Calculated properties

| Formula | Symmetry | System | experiment | Theory | Remark | Result |
|---|---|---|---|---|---|---|
| V5Ge3 | #140 | - | V5Ge3 (P63/mcm): volume = 14.23 Å³/atom (diffraction) | vdW-DF3-opt2 | - | volume 13.6 Å³/atom |
| ZrSe3 | #11 | - | volume = 23.89 Å³/atom (diffraction) | SCAN | - | volume 24.7 Å³/atom |
| tetragonal KO2 | I4/mmm | - | - | DFT-LDA | - | O spin moment 0.31 μB |
| zinc-blende InP | - | - | bulk modulus = 71 GPa (cubic) | PBE+D3 | - | bulk modulus K 65 GPa |
| MnPS3 | #12 | - | a = 6.077, b = 10.55, c = 6.805 Å (monoclinic layered, powder XRD, on the paper's own axes) | DFT (PBE) | - | unit-cell edge length a 6.059 Å; cell length b 10.497 Å; c 7.741 Å |
| tetragonal GdC2 | - | - | formation enthalpy = -25 kcal/mol, or -0.361 eV/atom (298 K) | revPBE+D3 | - | enthalpy of formation -0.22 eV/atom |
| TiCu3LiS4 | #215 | - | band gap = 2.23 eV (powder, diffuse reflectance) | HSE06+D3 | - | computed E_gap 2.58 eV |
| MnP-type NiSi | #62 | - | a = 5.173, b = 3.338, c = 5.605 Å (diffraction, on the paper's own axes) | DFT (PBE) | - | unit-cell edge length a 5.181 Å; cell length b 3.364 Å; c 5.614 Å |
| dolomite CaMg(CO3)2 | R-3 | - | formation enthalpy = -558.8 kcal/mol, or -2.423 eV/atom (298 K) | r2SCAN+rVV10 | - | enthalpy of formation -2.37 eV/atom |
| alpha-B6O | - | - | volume = 7.34 Å³/atom (diffraction) | SCAN | - | volume 7.3 Å³/atom |
| BaCoF4 | Cmc21 | - | a = 4.21 Å (on the paper's own axes) | revPBE+D3 | - | unit-cell edge length a 4.243 Å; cell length b 14.860 Å; c 5.924 Å |
| perovskite MnTbO3 | - | - | static permittivity = 16.27 (single crystal, along a, 300 K, infrared reflectivity) | r2SCAN+D4, with HSE06's ε∞ | - | static ε_r 17.1 |
| Mn3O4 | #141 | - | bulk modulus = 134 GPa (tetragonal spinel, powder, high-pressure XRD) | revPBE | - | bulk modulus K 104 GPa |
| CrB-type ScSi | - | at the r2SCAN geometry | - | RPA | - | enthalpy of formation -0.79 eV/atom |
| marcasite-type FeSe2 | #58 | - | bulk modulus = 114.1 GPa (marcasite-type orthorhombic, single crystal, 300 K, single-crystal X-ray microdiffraction in diamond anvil cell) | LAK | - | bulk modulus K 58 GPa |
| CrAg2O4 | #62 | - | - | HSEsol | - | computed smallest direct gap 2.75 eV |
| Ca10Ge16B6O51 | Pba2 | - | - | DFT (PBEsol) | - | computed E_gap 3.13 eV |
| BeTe | F-43m | - | refractive index = 2.65 (at 589 nm) | PBE+D3 | of the electrons alone, at long wavelengths | n 2.74; optical anisotropy Δn 0.000 |
| alpha-MnS | - | - | - | rev-vdW-DF2 | - | computed E_gap 0.00 eV |
| zinc-blende BeS | - | at the r2SCAN geometry | band gap = 5.5 eV | evGW0 | - | computed E_gap 5.03 eV |
| A15 IrTi3 | - | - | - | HSE06+D3 | - | Ti spin moment 0.33 μB |
| corundum-type V2O3 | - | - | shear modulus = 81.2 GPa (α-Al2O3 type (trigonal), single crystal, 298 K, Hill average, ultrasonic pulse), Poisson's ratio = 0.294 (α-Al2O3 type (trigonal), single crystal, 298 K, Hill average, ultrasonic pulse) | PBE+U | - | orientation-averaged shear modulus G 87.0 GPa; isotropic modulus of elasticity E 227 GPa; polycrystalline Poisson's ratio ν 0.307 |
| CdCeCsSe3 | #63 | - | - | revPBE | - | Ce spin moment 1.01 μB |
| BiO4I | #29 | structure relaxed with r2SCAN+rVV10 | optical gap = 3.27 eV (indirect, hydrothermal photocatalyst powder, UV-vis diffuse reflectance Tauc) | an optimally tuned hybrid with spin-orbit coupling | - | computed E_gap 3.69 eV |
| Fe2Se3O9 | #176 | - | volume = 14.04 Å³/atom (293 K, diffraction) | optB86b-vdW | - | volume 14.1 Å³/atom |
| Yb3K6P5S20 | #15 | - | - | r2SCAN+D4 | - | volume 27.9 Å³/atom |
| antifluorite K2Se | #225 | structure relaxed with r2SCAN+rVV10 | - | B3LYP | - | computed smallest direct gap 3.56 eV |
| cubic perovskite CaRbF3 | - | - | shear modulus = 27.28 GPa (perovskite, 298 K, Hill average of measured single-crystal constants, ultrasonic pulse), Poisson's ratio = 0.27 (cubic perovskite, 298 K, Hill average of measured single-crystal elastic constants, ultrasonic pulse) | B3LYP | - | orientation-averaged shear modulus G 27.4 GPa; isotropic modulus of elasticity E 69.4 GPa; polycrystalline Poisson's ratio ν 0.266; c11 105 GPa; c12 21.5 GPa; c13 21.5 GPa |
| BeAlSiO5H | #14 | - | c = 4.633 Å (euclase, monoclinic, single crystal, 300 K, P21/a setting, single-crystal XRD, on the paper's own axes) | optB86b-vdW | - | unit-cell edge length a 4.655 Å; cell length b 14.379 Å; c 4.805 Å; angle β between lattice vectors a and c 100.21 ° |
| benitoite (TiBaSi3O9) | - | - | - | DFT (r2SCAN) | - | orientation-averaged shear modulus G 61.6 GPa; isotropic modulus of elasticity E 158 GPa; polycrystalline Poisson's ratio ν 0.281; c11 196 GPa; c12 68.8 GPa; c13 83.5 GPa |
| Sr2Nb2O7 | Cmc21 | - | refractive index = 2.17 (at 589 nm, greatest principal value) | BLYP | of the electrons alone, at long wavelengths | n 2.12; optical anisotropy Δn 0.159 |
| SnNiZr half-Heusler | - | - | - | DFT (r2SCAN) | - | bulk modulus K 132 GPa |